First-principles data

At the LDA level, NiCO5 in P1 (all spins aligned parallel) shows a magnetic moment of 0.29 μB per atom.
At the HSE12s level, Na2OsCl6 in R-3 ((0001) plane strained biaxially by -1.5%) shows a magnetic moment of 0.22 μB per atom.
At the r2SCAN+D3(BJ) level, VTiNbS6 in Cm shows a magnetic moment of 0.23 μB per atom.
At the r²SCAN level, Cr3Rh7 in C2/m (on the lattice of Cr3Pt7) (remark: doubtful) shows a magnetic moment of 0.61 μB per atom.
According to PBEsol, NaLi2CrF6 in R-3 has a magnetic moment of 0.30 μB per atom.
According to LDA, FePd3 in Pmmn (spins up-down-up-down) has a magnetic moment of 0.00 μB per atom. As measured, FePd3 (Pm-3m) has a saturation moment per atom of 1.09 μB (experimental moment per formula unit).
At the vdW-DF-C09 level, Ni3PtAu2Cu9 in Cm (remark: doubtful: the smearing may have much effect on the result) shows a magnetic moment of 0.02 μB per atom.
According to MS2, MgMnSi in P4/nmm has a magnetic moment of 0.72 μB per atom.
At the HSE06 level, Fe3GaN in Cmcm ((001) plane strained biaxially by +1.5%) shows a magnetic moment of 1.92 μB per atom.
At the LDA level, Co2AuCu2In in P3m1 (under 4 GPa pressure) shows a magnetic moment of 0.31 μB per atom.
At the r²SCAN level, UIn in P4/mmm (remark: doubtful) shows a magnetic moment of 1.10 μB per atom.
According to HSE06, Rh2CoGe in I4/mmm (using the Rh2CoSn cell parameters) has a magnetic moment of 0.61 μB per atom.